First-principles data

- AgAuPdSn (space group #156), (11$\bar{2}$0) facet, t$_{film}$ = 4.6 Å: TM (remark: doubtful: it includes the strain energy of another functional's geometry) surface energy 1.12 J/m2
- Sc$_2$IrPt (space group #65): PBEsol DOS near E$_F$ (about ±0.4 eV) 0.530 states/eV per atom
- TaWReS6 (space group Cm), sheet, 3 layers: r2SCAN (remark: doubtful) electron affinity (EA) 4.52 eV
- In$_7$GaAs$_8$ (space group #35): r2SCAN computed energy separation between the highest filled and lowest empty states 0.151 eV
- Rb2PdSSe (space group Imm2), neutral Pd vacancy, 35-atom cell: PBEsol total spin moment m$_s$ of the cell 0.000 Bohr magnetons, highest spin moment of any atom 0.272 Bohr magnetons
- beta-As2Te3 (space group R-3m), Cd substituting for As, 1 in 14: r2SCAN+D3(BJ) unit-cell edge length a 4.048 Å, lattice parameter c 29.79 Å, mean dopant-site bond length (CN = 6) 3.002 Å, ΔV/V (per-atom volumes) 0.362 %
- RuAl$_2$ (space group #139), vanadium at the Al position, sublattice concentration 1/18: PET-OMat-S (machine-learned potential) substitution energy 1.46 eV
- La5Cu2Bi (space group I4/mcm), Sn substituting for Bi, 1 in 4: r2SCAN substitution energy 0.37 eV
- CoPd$_3$ (space group #123), Zn at the Pd position (ZnPd) (next to 12 Pd), sublattice concentration 1/24: PBEsol+DMFT largest long-lived d-shell local moment in the paramagnetic state 1.869 Bohr magnetons, max. instantaneous d moment 2.002 Bohr magnetons
- PbHfO$_3$ (space group #11): HSE06 computed band gap E$_g$ 3.41 eV [expt.: PbHfO3 (perovskite, Pbam): band gap = 3.4 eV (optical measurement)]
- BeZn$_5$S$_3$Se$_3$ (space group #8), Br at the S position (BrS) (site 2 of 3), sublattice concentration 1/9: HSE06 computed width of the largest electronic gap close to E$_F$ 2.707 eV, computed energy separation between the highest filled and lowest empty states 0.000 eV
- Y6ZnTe2 (space group P-62m), neutral Zn-on-Te antisite, 27-atom cell, from the pure elements: r2SCAN defect formation enthalpy ΔH$_f$ 2.78 eV
- KSnH (space group Ama2), (100) surface, 14.0 Å film: r2SCAN VBM depth below vacuum 2.98 eV
- CdGa$_2$Se$_2$Te$_2$ (space group #5), Bi at the Te position (BiTe), sublattice concentration 1/10: PBEsol+D3(BJ) total spin moment m$_s$ of the cell 0.997 Bohr magnetons, highest spin moment of any atom 0.217 Bohr magnetons
- SnZnTe$_2$, neutral missing Te atom (VTe) (next to 3 Sn) in a sheet, pure-element reservoirs, 36-atom supercell: r2SCAN defect formation enthalpy ΔH$_f$ 2.09 eV
- Mo$_3$P (space group #5), S at the P position (SP), sublattice concentration 1/8: BEEF-vdW (remark: doubtful: it includes the strain energy of another functional's geometry) substitution energy 1.10 eV
- Sn$_2$Si$_6$C$_7$Ge (space group #8), N at the C position (NC) (site 2 of 7), sublattice concentration 1/14: r2SCAN+SOC (remark: doubtful: it includes the strain energy of another functional's geometry) substitution energy -0.02 eV
- Mg2Cd2S3Se (space group Cm), (010) surface, 6.2 Å film: r2SCAN VBM depth below vacuum 6.23 eV
- SrSnS$_2$ (space group #11): MACE-MPA-0 (machine-learned potential) average volume per atom 27.1 Å³/atom
- VCoAs (space group #62), Zr at the vanadium position (Zr$_{\mathrm{V}}$), sublattice concentration 1/8: PBEsol DOS near E$_F$ (about ±0.4 eV) 0.869 states/eV per atom, spin polarization near E$_F$ 18.73 %, total spin moment m$_s$ of the cell 5.38 Bohr magnetons, highest spin moment of any atom 0.707 Bohr magnetons
- Ni8Ga2Sb, (001) film, about 11 Å thick (on the ordered crystal's own axes), with Co for the outermost Ni: PBEsol magnetization M 0.20 μB per atom
- TlSbTe$_2$ (space group #12): SOGGA average volume per atom 31.7 Å³/atom [expt.: TlSbTe2 (R-3m): volume = 32.93 Å³/atom (diffraction)]
- Rb2TlAs (space group Amm2): r2SCAN G$_H$ 7.06 GPa, VRH Young's modulus 18.43 GPa, ν$_{VRH}$ 0.305, polycrystalline P-wave velocity 2.321 km/s, transverse elastic wave velocity in the polycrystal 1.230 km/s, θ$_D$ from elastic constants 119.6 K
- W$_2$NiB$_2$ (space group #71), (010) facet, t$_{film}$ = 9.1 Å: r2SCAN surface energy 3.28 J/m2
- LaNiO$_6$I (space group #149): HSE06 magnetization M 0.22 μB per atom
- La$_3$NiSn (space group #194), (10$\bar{1}$0) facet, t$_{film}$ = 19.2 Å: HSE06 DOS near E$_F$ (about ±0.2 eV) 0.777 states/eV per atom
- La$_2$BiO$_2$ (space group #139), Cl at the O position (ClO), sublattice concentration 1/10: PBEsol (remark: doubtful: the average over energy may be far from the value at the Fermi level itself, and can even change the other way) DOS near E$_F$ (about ±0.4 eV) 0.166 states/eV per atom
- HfTaMn$_2$ (space group #123), (110) facet, t$_{film}$ = 6.5 Å: PBEsol surface energy 2.77 J/m2
- Sc4IrCuAuIn (space group P2/m): HISS+SOC DOS near E$_F$ (about ±0.4 eV) 0.414 states/eV per atom
- SeS (space group P212121), Br substituting for S (site 2 of 2), 1 in 16: HSE06+D3(BJ) computed width of the largest electronic gap close to E$_F$ 1.503 eV, computed energy separation between the highest filled and lowest empty states 1.503 eV, total spin moment m$_s$ of the cell 1 Bohr magnetons, highest spin moment of any atom 0.429 Bohr magnetons
- TaV$_2$Ni (space group #40): SOGGA average volume per atom 13.5 Å³/atom
- ScBiSe$_3$ (space group #11), (100) facet, t$_{film}$ = 13.0 Å: WC electron affinity (EA) 5.25 eV